First-principles data

We ran PBE0 on Bi₂ZnB₂O₇ (Pba2) and found that its high-frequency dielectric constant is 4.01.
As measured, SrCl2 (Fm-3m) has an electronic permittivity of 2.7 (fluorite, 80 K). We ran r2SCAN on cubic SrCl₂ and found that its high-frequency dielectric constant is 2.77.
In experiments on GaS (P63/mmc), the electronic permittivity is 5.3 (hexagonal, along c). We ran HSEsol on β-GaS and found that its high-frequency dielectric constant is 5.48.
Experiment gives BiTeI (P3m1) an electronic permittivity of 19 (in the basal plane). When BiTeI (P3m1) (on the r2SCAN+rVV10 structure) is calculated with PBEsol (remark: on the structure from r²SCAN+rVV10), the high-frequency dielectric constant is 11.9.
When orthorhombic perovskite NdScO₃ is calculated with LDA, the high-frequency dielectric constant is 4.97.
We ran B3LYP on orthorhombic GdScO₃ and found that its high-frequency dielectric constant is 4.22.
As measured, CdO (Fm-3m) has an electronic permittivity of 5.4. We ran B3LYP on rock-salt CdO and found that its high-frequency dielectric constant is 5.36.
In the lab, SnO2 (P42/mnm) shows an electronic permittivity of 4.05 (average over crystal directions). When rutile SnO2 (P42/mnm) is calculated with r2SCANh, the high-frequency dielectric constant is 3.89.